First-principles data

ZnC2N2S2 [C2/m]
functional: r2SCAN+rVV10
remark: without LO-TO splitting
highest-frequency Γ mode without LO–TO splitting: 2183 cm-1

AlSnO₃ (aluminum tin oxide) [No. 162]
functional: PET-MAD-S 1.6 (machine-learned potential)
lowest zone-centre optic mode frequency (negative when imaginary): 60.47 cm-1
mean κ_lat (T = 300 K): 17.77 W/m·K
lattice thermal conductivity perpendicular to the c axis at 300 K: 19.39 W/m·K
lattice thermal conductivity κL along c at 300 K: 14.52 W/m·K
κl,avg (300 K, no isotope scattering): 18.07 W/m·K

CsKSb2SSe3 [P1], -0.75% biaxial strain in the (001) plane
functional: LDA
computed band-gap energy: 1.44 eV

Gd-Ir-Ga compound GdIr₂Ga₂ [No. 139], uniaxial strain ∥ [001]: -2%
functional: HSE
total magnetic moment per atom: 1.44 μB/atom

Pd-Co compound PdCo₈ [No. 139]
functional: PET-OMat-S (machine-learned potential)
formation energy from the elements: 0.04 eV atom⁻¹

Al2 B1 In1 N4 [No. 111], under biaxial strain of +3% in the (001) plane, other dimensions fixed
functional: HSE
computed band-gap energy: 2.88 eV

As1 Cd4 Cs1 P2 [No. 123]
functional: r²SCAN
volume: 27.0 A^3/atom

L21 FeCo₂In
functional: PBEsol+DMFT
long-time d-shell moment in the paramagnet (maximum over sites): 2.678 μB
largest unscreened (instantaneous) d-shell local moment: 2.853 μB

Mg₂BiS (magnesium bismuth sulfide) [No. 166]
functional: GGA-PBEsol
remark: without LO-TO splitting
highest-frequency Γ mode without LO–TO splitting: 308 cm-1

Mg-Zr compound MgZr₃ [No. 194]
functional: SG4
remark: doubtful: the average over energy may be far from the value at the Fermi level itself, and can even change the other way
N(E) within ~0.2 eV of EF: 1.238 states/eV per atom

Pd-Pb compound Pd₇Pb [No. 139]
functional: PET-OMAD-S (machine-learned potential)
lowest zone-centre optic mode frequency (negative when imaginary): 85.30 cm-1

tetragonal β-bismuth trioxide
functional: r²SCAN
remark: without LO-TO splitting
highest-frequency Γ mode without LO–TO splitting: 634 cm-1

L21 MnCo₂Si, under biaxial strain of +1% in the (001) plane, other dimensions fixed
functional: LDA
total magnetic moment per atom: 1.25 μB/atom
measured: unstrained MnCo2Si (Heusler L2_1, Fm-3m): saturation moment per atom 1.25 μB (low temperature magnetometry)

F2 Lu2 O1 Se1 [No. 166], +2% (11-20) biaxial strain
functional: GGA-PBEsol
remark: without LO-TO splitting
highest-frequency Γ mode without LO–TO splitting: 514 cm-1

CrP₂ (chromium diphosphide) [No. 187]
functional: PET-OMat-S+D3(BJ) (machine-learned potential)
stiffness matrix element C44: 113.4 GPa
polycrystalline Poisson's ratio ν (Hill average): 0.265
longitudinal sound velocity vl (polycrystalline): 7.184 km s⁻¹
speed of sound (shear waves, polycrystal): 4.060 km s⁻¹
elastic Debye temperature θD: 561.3 K

Ga3P2Sb [I-4m2], +2.4% biaxial strain in the (001) plane
functional: PET-OMat-S (machine-learned potential)
volume: 24.3 A^3/atom

C3 Ge2 Si4 Sn1 [No. 8]
functional: r²SCAN
volume: 15.1 A^3/atom

GeSb₂Te₄ (GST-124) [No. 160], uniaxial strain ∥ [11-20]: +3%
functional: CAM-B3LYP
computed band-gap energy: 1.98 eV

Sc-Ni-Pd compound Sc₂NiPd [No. 123]
functional: HSE
computed band-gap energy: 0.00 eV

Fe2 P1 Si1 Sr1 [No. 107], fixed CaFe₂SiP cell
functional: LDA
N(E) within ~0.2 eV of EF: 0.641 states/eV per atom

S6 Se1 Sn4 Te1 [No. 1]
functional: HSE06+D3(BJ)
remark: doubtful: the cell and its end members may not have kept one structure
enthalpy of mixing ΔH_mix from the P-1 end members Sn₂S₃Se and Sn₂S₃Te: 10.70 meV per atom

Cd5 S1 Se1 Te3 [No. 160]
functional: HSE
cell length a: 4.484 Å
lattice constant c: 55.05 Å
volumetric mass density: 5.486 g/cc
nearest-neighbor distance averaged over all atoms: 2.698 Å
smallest first-neighbour distance of selenium: 2.656 Å
longest Se–neighbour distance in the first coordination sphere: 2.710 Å

Ca2 In1 O6 Sb1 [No. 12]
functional: Hartree-Fock+SOC
computed band-gap energy: 12.77 eV
measured: Ca2 In1 O6 Sb1 (P21/c): band gap 4.5 eV (powder, diffuse reflectance)

Os-Ga compound OsGa₃ [No. 136], +2.4% (001) biaxial strain
functional: GGA-PBEsol
volume: 18.0 A^3/atom

MgGa₂SnO₆ (magnesium gallium tin oxide) [No. 146]
functional: RPA@r2SCAN
formation energy from the elements: -2.24 eV atom⁻¹

Ca2 Ge1 Se3 [No. 164]
functional: HSE
volume: 25.1 A^3/atom

Ag-Ir-Au compound Ag₃IrAu₂ [No. 123]
functional: r2SCAN+rVV10+SOC
remark: doubtful: it includes the strain energy of another functional's geometry
formation energy from the elements: 0.15 eV atom⁻¹

Cd1 Mg1 Mo1 O6 Zn1 [No. 146]
functional: HSE
computed band-gap energy: 3.37 eV

Au-Pd-Ag-In compound AuPdAgIn [No. 47]
functional: rMS-RPBEl
N(E) within ~0.2 eV of EF: 0.412 states/eV per atom
average electron speed at the Fermi level: 7.388 10⁵ m/s

RbAuS2 [P4/mbm]
functional: r²SCAN
average electron effective mass: 0.66 m_e

Al2 As2 Ga1 In1 Sb2 [No. 8], uniaxial strain ∥ [010]: +1.2%
functional: GGA-PBEsol
remark: without LO-TO splitting
highest-frequency Γ mode without LO–TO splitting: 332 cm-1

Zr₂InN (zirconium indium nitride) [No. 166]
functional: r2SCAN+rVV10
volume: 17.3 A^3/atom